rutile SnO2 (space group P42/mnm) (+1.5% biaxial strain in the (110) plane) was studied in r²SCAN (remark: doubtful: two programs disagree under PBEsol), where its computed smallest direct gap equals 1.425 eV. Experimentally, unstrained SnO2 (tetragonal, P42/mnm) has a band gap of 3.6 eV.
Within r²SCAN, Pb2ZrSnO6 (space group Fm-3m) is found to have a density of 8.555 g/cm³, an average nearest-neighbor distance of 2.221 Å, a lattice parameter along the a axis of 8.239 Å and a ⟨dNN⟩ (Pb site, 12-fold coordination) of 2.913 Å.
ordered Pd2Ge0.5Si0.5 (space group P-6m2) (on the lattice of Ni4GeSi) was studied in RPBE, where its average DOS within approximately ±0.2 eV of the Fermi level equals 0.336 states/eV per atom.
Within SevenNet-0 (machine-learned potential), ordered In0.5Ga0.25Al0.25N (space group I-42m) is found to have a volume of 13.5 Å^3/atom.
ErZn5 (space group P6/mmm) (-1.5% uniaxial strain along [0001]) was studied in MACE-MPA-0 (machine-learned potential), where its volume equals 16.5 Å^3/atom. Experimentally, unstrained ErZn5 (P6/mmm) has a volume of 17.54 Å³/atom (diffraction).
ordered CuGa0.5Al0.5O2 (space group P2/m) (at 10 GPa) was studied in PBE+D3, where its volume equals 10.1 Å^3/atom.
Within GGA-PBEsol, L12 TaCo3 (-3% biaxial strain in the (111) plane) is found to have an average DOS within approximately ±0.2 eV of the Fermi level of 0.936 states/eV per atom, a mean Fermi speed of 2.661 10⁵ m/s and a mean in-plane stress (negative in compression) of -20.95 GPa.
Sn2BiNbO6 (space group Pmm2) was studied in LDA (remark: doubtful), where its directional harmonic mean hole mass ⟨1/mh*⟩⁻¹ equals 1.510 m_e.